Calculated properties

1. cubic MgCdIn$_4$Se$_8$ (space group F-43m): PBEsol+D3(BJ) hole mass (harmonic mean over directions) 0.842 m_e
2. monoclinic Ru$_2$GeSi (space group P2$_1$), +1.6% uniaxial strain along [010], other dimensions held: HSE06@PBE (remark: doubtful: the step to a band edge, which was taken from another method's bands, may not hold here) calculated band gap 0.20 eV; vs expt.: unstrained RuSi0.5Ge0.5 (alloy, P213): band gap = 0.2 eV (electrical transport)